First-principles data

With PBE+D3(BJ), we obtain for a Te_As center in Al3P2As [P3m1, #156] (1 out of 4) (remark: doubtful: it includes the strain energy of another functional's geometry) an energy of substitution of 1.19 eV.

Calculations on a (11-20)-oriented surface of NbTaLi2O6 [R-3, #148] (5.2 Å thin film) with HSE06@PBE (remark: doubtful: the cells may differ in a second way, such as a distortion that only some of them made, so their differences needn't come from the stated change) yield a calculated Eg (direct) of 5.569 eV.

Calculations on a (110) surface slab of BiIn (roughly 10 Å in thickness, outermost Bi sites occupied by P) with PW91 yield an E_vac − E_CBM of 4.55 eV.

Calculations on GaIn2Sb3 [Imm2, #44] with PBEsol (remark: without LO-TO splitting) yield a maximum zone-center phonon frequency (no LO-TO splitting) of 208 cm-1.

Calculations on a two-dimensional crystal of BiSbSeTe2 [C2/m, #12] (layer count 1) with PBE+D3(BJ) yield a formation enthalpy of -0.16 eV atom⁻¹.

With r2SCAN, we obtain for Ti3AlCrN5 [Cm] a formation enthalpy of -1.56 eV atom⁻¹.

With HSE06@PBE, we obtain for a (10-10)-oriented surface of AgCl [P63mc, #186] (7.3 Å thin film) an E_vac − E_CBM of 4.41 eV. As measured, AgCl (Fm-3m) has an electron affinity of 3 eV.

Calculations on 3R-RhAgO2 with PBE yield a calculated largest energy gap near the Fermi level of 0.444 eV and a calculated energy of the lowest unoccupied state relative to the highest occupied state of 0.444 eV. When it is measured, the optical gap is 1.7 eV (the onset of absorption, at an unstated temperature, by diffuse reflectance, on a powder in KBr).

With r2SCAN, we obtain for Mo3CrN4 [P-3m1] a DOS within ~0.4 eV of EF of 0.466 states/eV per atom.

Calculations on a neutral V_F center in LuYSe2F2 [R-3m, #166] (24 atoms per supercell, pure elements as reference) with PET-MAD-S 1.6 (machine-learned potential) yield a formation enthalpy of 5.20 eV.

With LDA, we obtain for a (101)-oriented surface of Fe2CeSi2 [I4/mmm, #139] (7.3 Å thin film) (remark: doubtful) a mean nearest-neighbour (NN) spacing of 2.186 angstrom, a slab thickness between the outermost nuclei of 6.073 angstrom and a minimum atomic pair distance r_min of 2.148 angstrom.

Calculations on an In_Pb center in Bi2Pb2Te5 [P-3m1, #164] (1 out of 8) with r2SCAN+rVV10 yield an energy of substitution of 0.22 eV.

With PBE, we obtain for a sheet of Cr2BrCl5 (remark: doubtful) an E_vac − E_CBM of 4.54 eV.

Calculations on a (010)-oriented surface of LiBO2 [P21/c, #14] (10.9 Å thin film) with HSE06@PBE yield an E_vac − E_CBM of 0.87 eV.

Calculations on a N_O center (site 3 of 3) in HfO2 [P21212, #18] (doped with 12.5% nitrogen) with PBEsol yield a net spin magnetisation per cell of 1 Bohr magnetons and a largest atomic spin magnetic moment of 0.513 Bohr magnetons.

Calculations on a neutral V_Zn center in smithsonite (ZnCO3) (40 atoms per supercell, pure elements as reference) with PET-OMat-S+D3(BJ) (machine-learned potential) yield a formation enthalpy of 5.41 eV.